Simulation summary

DFT-PBEsol predicts that cubic perovskite lanthanum titanium trioxide ((001)-plane biaxial strain: -2.4%) has a volume of 12 Å3/atom. In the lab, unstrained LaTiO3 (Pm-3m) shows a volume of 12.05 Å³/atom (diffraction).
AM05 predicts that orthorhombic Mo2 N4 Nb1 Ti1 (Pmmm, orthorhombic) has a ΔHf of -1.0 eV/atom.
DFT-PBE gives rhombohedral C1 Si1 Ta1 V1 (R3m, rhombohedral) ((0001) biaxial strain, ε∥ = +2.25%, ε⊥ = 0) a density of states N(E) averaged over approximately EF ± 0.2 eV of 0.888 states/eV per atom, a mean Fermi velocity ⟨vF⟩ of 3.512 10⁵ m/s and an average in-plane stress (σxx + σyy)/2 (tensile > 0) of 8.219 GPa.
Stillinger-Weber (force field) gives tetragonal ordered Cd0.5Hg0.5Se (P-4m2, tetragonal) ((001)-plane biaxial strain: -0.5%) a volume of 28 Å3/atom.
vdW-DF-cx gives hexagonal bismuth monoiodide (P6_3/mmc, hexagonal) (remark: doubtful: it includes the strain energy of another functional's geometry) an E − E(C2/m, form 1) of 762.2 meV/atom.
DFT-PBE predicts that rhombohedral ordered In1.5Ga0.5O3 (R3, rhombohedral) (remark: doubtful) has a relative permittivity εr (electronic contribution, averaged over directions) of 5.148 and a n_avg (long-wavelength limit, mean over directions) of 2.269.
DFT-r2SCAN gives Ti3CN2 (Fmmm) a volume of 10 Å3/atom.
DFT (LDA) predicts that cubic Ag2 Mn1 Rh1 (Fm-3m, cubic) (pressure: 3 GPa) has a calculated energy gap of 0.0 eV.
DFT-PBEsol gives orthorhombic La1 Pt2 Rh2 Sm1 (Imm2, orthorhombic) ((001) biaxial strain, ε∥ = +3%, ε⊥ = 0) a density of states N(E) averaged over approximately EF ± 0.2 eV of 2.154 states/eV per atom, a spin polarization near the Fermi level of 74.30 %, a largest atomic spin magnetic moment of 5.411 μB, an energy difference ΔE with respect to the unstrained lattice of 32.39 meV/atom and an average in-plane stress (σxx + σyy)/2 (tensile > 0) of 8.789 GPa.
DFT-PBE gives monoclinic Ge3 Ni3 Pt1 Si1 (Pm, monoclinic) (-1.6% axial strain in the [001] direction) a unit-cell edge length a of 5.447 angstrom, a unit-cell parameter b of 3.542 angstrom, a c of 5.840 angstrom, a theoretical density of 9.097 g/cm³, a mean nearest-neighbour distance of 2.377 angstrom and a smallest first-neighbour distance of platinum of 2.457 angstrom.
DFT-PBEsol predicts that orthorhombic Sr1 Zn2 (Cmmm, orthorhombic) has a volume of 24 Å3/atom. As measured, Sr1 Zn2 (Imma) has a volume of 24.28 Å³/atom (diffraction).
DFT-PBEsol predicts that cubic double perovskite strontium chromium rhenium oxide (remark: doubtful) has a ΔHf of -2.3 eV/atom.
HSE06+D3(BJ) gives a sheet of ordered Ge0.5Sn0.5I2 (+0.75% in-plane biaxial strain) a VBM depth below vacuum of 6.4 eV.
PET-MAD-S 1.6 (machine-learned potential) predicts that monoclinic Al1 Ga1 In1 N3 (Cm, monoclinic) has a G_VRH of 96.07 GPa and a Hill-averaged Young's modulus of 244.3 GPa.
DFT-PBE gives cubic Co3 Ga3 In4 (Im-3m, cubic) a net magnetization of 0.1 μB/atom.
DFT-PBE predicts that cubic Rh3 V1 (Pm-3m, cubic) (+0.8% axial strain in the [001] direction) has a density of states N(E) averaged over approximately EF ± 0.2 eV of 0.602 states/eV per atom and a mean Fermi velocity ⟨vF⟩ of 4.796 10⁵ m/s.
DFT-r2SCAN predicts that trigonal As1 B1 In2 P2 (P3m1, trigonal) has a theoretical density of 4.783 g/cm³, a mean nearest-neighbour distance of 2.295 angstrom, a unit-cell edge length a of 3.923 angstrom, a c of 9.828 angstrom and a ⟨dNN⟩ (B site, 4-fold coordination) of 2.241 angstrom.
PET-OMat-S (machine-learned potential) predicts that TaCrP8 (C2) (+2% biaxial strain in the (001) plane) has a volume of 17 Å3/atom.
DFT-PBE predicts that trigonal Al2 Ga1 N3 (P3m1, trigonal) has a volume of 11 Å3/atom.
DFT-PBE predicts that WTiO4 (Pnc2) (-0.8% uniaxial strain along [100]) has a volume of 11 Å3/atom.
SevenNet-0 (machine-learned potential) predicts that monoclinic ordered PtGe0.125Si0.875 (Cm, monoclinic) has a ΔHf of -0.7 eV/atom.
DFT-PBEsol predicts that hexagonal Cs1 Ta1 Te3 (P6_3/mmc, hexagonal) has a calculated energy gap of 0.0 eV.
DFT-PBE predicts that monoclinic Ge1 N2 O1 Si1 (Cc, monoclinic) (-2% axial strain in the [100] direction) has a d_max from Ge to its first coordination shell of 1.845 angstrom and a mean ε_trans of 0.331 %.
DFT-r2SCAN gives cubic tin(II) telluride (Fm-3m, cubic) (at the lattice parameters of GeTe) (remark: doubtful) a density of states N(E) averaged over approximately EF ± 0.2 eV of 0.086 states/eV per atom.
DFT (LDA) gives monoclinic Si5 Ta1 W3 (Cm, monoclinic) a ΔHf of -0.3 eV/atom.
MACE-MPA-0 (machine-learned potential) gives TiSiC2 (P3m1) (+1.6% biaxial strain in the (11-20) plane) (remark: without LO-TO splitting) a highest Γ-point phonon frequency of 633 1/cm.
DFT-PBE predicts that orthorhombic Cd4 Mn4 Tm3 (Immm, orthorhombic) has a ΔHf of 0.1 eV/atom.
DFT (LDA) gives hexagonal ordered GaSe0.5S0.5 (P-6m2, hexagonal) ((0001)-plane biaxial strain: -1.2%) a volume of 22 Å3/atom.
CHGNet 0.3.0 (machine-learned potential) gives monoclinic Ge3 Mo1 Si5 W3 (Cm, monoclinic) (-0.8% axial strain in the [001] direction) a volume of 14 Å3/atom.
MACE-MPA-0 (machine-learned potential) gives tetragonal ordered W0.5Mo0.5O3 (P4mm, tetragonal) (pressure: 6 GPa) a lowest optical phonon frequency at Γ (imaginary shown as negative) of -97.76 1/cm.
MACE-MPA-0 (machine-learned potential) predicts that hexagonal Ga1 Mg14 Sb1 (P-6m2, hexagonal) has a volume of 22 Å3/atom.
DFT (LDA) predicts that Sr2TiSnO6 (P4/mcc) (remark: doubtful: it includes the strain energy of another functional's geometry) has a ΔHf of -3.1 eV/atom.